DFT results

Within PBEsol, HfTiO$_{4}$ (hafnium titanium oxide) (R$\bar{3}$m, #166) is found to have a computed smallest direct gap of 1.753 eV.

Within SevenNet-0 (machine-learned potential), Ag3FBr2 (P-3m1) is found to have a shear modulus (Hill average) of 5.87 GPa, a Young's modulus (Hill average) of 16.90 GPa, an elastic constant C11 of 59.98 GPa, an elastic constant C12 of 47.90 GPa, an elastic constant C13 of 43.36 GPa and an elastic constant C33 of 47.54 GPa.

Within PBE, dhcp Ag (initially P63/mmc) (remark: doubtful) is found to have a mean Fermi velocity of 13.44 10⁵ m/s and an energy relative to the fcc structure of -1.77 meV/atom.

Within PBEsol, a nanosheet of PbSe (lead selenide) (remark: doubtful) is found to have an electron affinity of 2.70 eV.

Within PBEsol, InGaSb$_{2}$ (indium gallium antimonide) (P3m1, #156) (ε$_{biax}$ = -1% in the (0001) plane) is found to have a strain normal to the (0001) plane of 0.521 %.

YScTa2O8 (C2) (+0.5% biaxial strain in the (001) plane) was studied in PBE, where its computed band gap equals 3.81 eV.

Within PBEsol, InBSb$_{2}$ (R3m, #160) is found to have a density of states within about 0.2 eV of the Fermi level of 0.175 states/eV per atom and a mean Fermi velocity of 4.138 10⁵ m/s.

GdAlB$_{4}$ (gadolinium aluminum boride) (Cmmm, #65) was studied in PBE+U, where its net moment equals 0.00 μB/atom.

Within PBE, CuInTe$_{2}$ (copper indium telluride) (C2/m, #12) ((100) biaxial strain, ε$_{∥}$ = +1%, ε$_{⊥}$ = 0) is found to have a mean distance to the nearest neighbour of 2.852 Å, a shortest distance from In to its first shell of neighbours of 3.083 Å and a longest distance from In to its first shell of neighbours of 3.123 Å.

the Mg-Fe-Ga compound MgFe$_{6}$Ga$_{6}$ (P6/mmm, #191) was studied in PBEsol, where its density of states within about 0.4 eV of the Fermi level equals 0.529 states/eV per atom, its spin polarisation near the Fermi level equals -28.81 % and its largest spin moment on one atom equals 1.893 μB.

Hf$_{2}$Zr$_{3}$O$_{10}$ (hafnium zirconium oxide) (R$\bar{3}$m, #166) was studied in PBE, where its hole mass (harmonic mean over directions) equals 0.718 m_e.

Within PBEsol, the Fe-Co-Pt-Ni compound Fe$_{5}$Co$_{2}$Pt$_{2}$Ni (P4/mmm, #123) (uniaxial strain ε = -2% along [110]) is found to have a mean transverse strain of 0.751 %.

Within PBE, SrBaTi$_{2}$O$_{6}$ (strontium barium titanium oxide) (P4/mmm, #123) is found to have a lattice constant a of 5.643 Å, a lattice constant c of 3.984 Å, a density of 5.455 g/cm³ and a mean distance to the nearest neighbour of 2.157 Å.

A nanosheet of Re$_{2}$Se$_{3}$S (at the lattice parameters of Ta$_{2}$Se$_{3}$S) was studied in MS2 (remark: doubtful), where its work function equals 4.85 eV.

Within LDA, chalcopyrite AgInTe$_{2}$ is found to have a volume of 32.5 Å³/atom. In the lab, AgInTe2 (I-42d) shows a volume of 33.02 Å³/atom (diffraction).

In3GaAsBi3 (Pmm2) was studied in PET-OMat-S (machine-learned potential), where its volume equals 35.8 Å³/atom.

Within SevenNet-0 (machine-learned potential), LiAlTi2O6 (Pmm2) is found to have an energy of formation of -2.76 eV/atom.

Within WC, HfZr3C4 (Pm-3m) (-2% uniaxial strain along [111]) is found to have a density of states within about 0.2 eV of the Fermi level of 0.134 states/eV per atom.

Mg$_{4}$SSe$_{2}$Te (Pm, #6) was studied in PBE, where its mean distance from the Mg site to its 4 nearest neighbours equals 2.621 Å.

GeBiSbS4 (I-4m2) was studied in WC, where its volume equals 23.8 Å³/atom.

Within PBE+U, MnCoGe$_{2}$O$_{6}$ (C2/c, #15) is found to have a computed gap between filled and empty bands at the mesh's k-points, which can be wider than the band gap (0 if under 0.1 eV) of 1.28 eV.

Mn2ZrTiO6 (R3) (+1.5% biaxial strain in the (0001) plane) was studied in LDA, where its net moment equals 0.00 μB/atom.

Within PBE0@PBE, HfZrO$_{4}$ (hafnium zirconium oxide) (R$\bar{3}$m, #166) is found to have a computed band gap of 6.18 eV.

Within PBE, C$_{2}$Si (P3m1, #156) ((0001) biaxial strain, ε$_{∥}$ = -3.6%, ε$_{⊥}$ = 0) is found to have a lowest optical phonon at the zone centre (negative if imaginary) of 223.8 cm⁻¹, a mean electronic relative permittivity of 6.964, a long-wavelength refractive index (mean over directions) of 2.639 and a birefringence (extraordinary less ordinary index) of 0.025.